Calculated properties

HSE predicts that Be2As2O7 in Pm has a calculated VBM–CBM gap of 3.99 eV.
HSE gives InSr$_2$RbBr$_6$ in No. 31 a calculated VBM–CBM gap of 4.35 eV.
Experimentally, TaON (C2/m) has an optical gap of 2.15 eV (roughly, at an unstated temperature). HSE gives TaON in C2/m a calculated VBM–CBM gap of 3.41 eV.
DD-r²SCANH with spin-orbit coupling predicts that ZrAg$_6$F$_{14}$ in No. 12 has a calculated VBM–CBM gap of 1.32 eV.
GW (G₀W₀@r²SCAN) predicts that tin(IV) fluoride in No. 139 has a calculated VBM–CBM gap of 7.70 eV.
r²SCAN+U predicts that MnCrF6 in P-1 has a calculated VBM–CBM gap of 1.27 eV.
HSE gives disulfur dinitride in No. 14 a calculated VBM–CBM gap of 3.57 eV.
HSE gives TlLiSe$_2$ in No. 122 a calculated VBM–CBM gap of 1.67 eV.
HSE predicts that FeCsO$_2$ in No. 29 has a calculated VBM–CBM gap of 4.84 eV.
r²SCANh gives AgAuO2 in P21/c a calculated VBM–CBM gap of 1.56 eV.
In the lab, AgCsCl2 (Cmcm) shows a band gap of 4.17 eV (powder, UV-vis absorption). DD-r²SCANH with spin-orbit coupling gives AgCsCl$_2$ in No. 140 a calculated VBM–CBM gap of 5.20 eV.
r²SCAN+rVV10 gives K2BaSrAs2 in P-6m2 a calculated VBM–CBM gap of 1.03 eV.
HSE gives TiTl$_2$F$_6$ in No. 164 a calculated VBM–CBM gap of 5.68 eV.
HSE gives Ta$_2$CaCs$_2$O$_7$ in No. 42 a calculated VBM–CBM gap of 3.88 eV.
r²SCAN+rVV10 gives Sr$_3$Li$_4$Ge$_2$N$_6$ in No. 12 a calculated VBM–CBM gap of 2.58 eV.
HSE gives KRbTe in No. 129 a calculated VBM–CBM gap of 2.68 eV.